Calculated properties

With r2SCAN meta-GGA, we obtain for LuAuS2 in P21/c a net magnetization of 0.00 Bohr magnetons per atom.

With r²SCANh, we obtain for ilmenite BiNaO₃ a calculated minimum direct band gap of 2.69 eV, a calculated band gap with SOC of 2.61 eV, a mass density of 6.57 g/cm3 and a decomposition energy (negative if stable) of -12 meV atom⁻¹. When it is measured, the optical gap is 2.6 eV (at an unstated temperature) and the density is 6.5 g/cm³ (given as relative density).

With r²SCAN+rVV10, we obtain for BiF₂HO in #11 an average volume per atom of 12.0 Å³ per atom.

Calculations on BeFO₃P in #146 (compare: mixture) with DFT-LDA yield a V_0 (LDA) of 17.19 Å³ per atom and a formation energy in the local density approximation of -2.810 eV per atom.

Calculations on FeI₃ in #148 with r²SCAN+rVV10 yield a mass density of 5.24 g/cm3, a decomposition energy (negative if stable) of 11 meV atom⁻¹ and a cohesive energy per atom of 2.61 eV per atom.

Calculations on KLa2NiO5 in P21/c with r²SCANh yield a formation energy from the elements of -2.66 eV per atom.

Calculations on F₆HgPt in #148 with HSE06 hybrid DFT yield a calculated minimum direct band gap of 3.33 eV.

With DFT (PBE), we obtain for B₂CsF₇ in #1 a formation energy from the elements of -2.95 eV per atom.

Calculations on BrI₃Ti in #7 with r²SCAN+D4 yield a formation energy from the elements of -0.97 eV per atom.

Calculations on AgSe₆V₃ in #162 with r²SCAN+rVV10 yield a formation energy from the elements of -0.75 eV per atom.

With r2SCAN meta-GGA, we obtain for BH₄Na in #40 an average volume per atom of 10.1 Å³ per atom.

Calculations on 9R-BaRuO3 in R-3m with DFT (PBE) yield a maximum local magnetic moment of 0.62 μB, a μ_0M of 0.00 T and a magnitude of the spin polarisation P at the Fermi energy of 16 %. Experimentally, BaRuO3 (3C cubic perovskite, Pm-3m) has a saturation moment per atom of 0.16 μB.